First-principles data

Crystal	Space group	Case	Functional	Remark	Result	experiment
trigonal BaCoO<sub>2</sub>	P3<sub>1</sub>21	-	DFT-PBEsol	-	average DOS within approximately ±0.4 eV of the Fermi level 0.587 states/eV per atom; spin polarisation in the vicinity of the Fermi level -82.41 %; largest local magnetic moment (spin contribution) 2.336 Bohr magnetons	-
trigonal PbGeSi<sub>4</sub>	P3m1	-	RPBE	-	atomic volume 24.6 Å3/atom	-
W2Se3S	-	sheet, +1% biaxial strain in its plane	PW91	-	electron effective mass 0.34 m₀	-
MgZn3O4	Cm	-4.5% biaxial strain in the (100) plane	PET-OMAD-S (machine-learned potential)	-	atomic volume 11.3 Å3/atom	-
monoclinic LaYSc<sub>2</sub>O<sub>6</sub>	Cm	+2.25% uniaxial deformation along [100]	PET-OMAD-S (machine-learned potential)	-	atomic volume 13.2 Å3/atom	-
PtSn4-type IrSn<sub>4</sub>	-	under biaxial strain of -1.5% in the (001) plane	DFT-PBEsol	doubtful	average DOS within approximately ±0.2 eV of the Fermi level 0.447 states/eV per atom; energy relative to the unstrained structure 5.168 meV per atom	-
defect chalcopyrite mercury thiogallate	-	under biaxial strain of +1% in the (001) plane	DFT-PBEsol	-	atomic volume 22.4 Å3/atom	unstrained HgGa2S4 (I-4): volume = 22.21 Å³/atom (diffraction)
SnSiC2	P63mc	+4.5% shear strain between [1-100] and [0001]	DFT (r2SCAN)	doubtful	electron effective mass 0.31 m₀	-
trigonal CSi<sub>3</sub>	P-3m1	-	DFT-PBEsol	-	atomic volume 14.5 Å3/atom	-
tetragonal PZT 50/50	I4mm	-	hybrid DFT (HSE06)	-	calculated bandgap energy 3.41 eV	-
orthorhombic PbHgSeTe	Pmm2	-	PET-OMat-S (machine-learned potential)	without LO-TO splitting	top zone-centre optical mode 124 1/cm	-
B1 lithium chloride	-	under biaxial strain of -2% in the (110) plane	DFT (LDA)	-	energy relative to the unstrained structure 3.472 meV per atom; average in-plane stress (σ<sub>xx</sub> + σ<sub>yy</sub>)/2 (tensile > 0) -1.877 GPa	-
trigonal HfZrS<sub>4</sub>	P-3m1	-0.8% uniaxial deformation along [1-100]	GW (G0W0 from PBE)	-	calculated smallest direct gap 2.372 eV	-
rhombohedral calcium nitride bromide	R-3m	under biaxial strain of +1.5% in the (0001) plane	DFT (r2SCAN)	-	calculated bandgap energy 2.79 eV	-
rhombohedral InNbCS	R3m	-	PET-OMat-S (machine-learned potential)	-	atomic volume 17.8 Å3/atom	-
rhombohedral HfAgTeSe	R3m	at 8 gigapascals	DFT-PBEsol	-	cell parameter a 3.600 Å; c-axis length 22.00 Å; mass per unit volume 9.946 g cm⁻³; avg. NN distance r<sub>NN</sub> 2.716 Å; average Hf-site bond length (6 nearest neighbors) 2.734 Å	-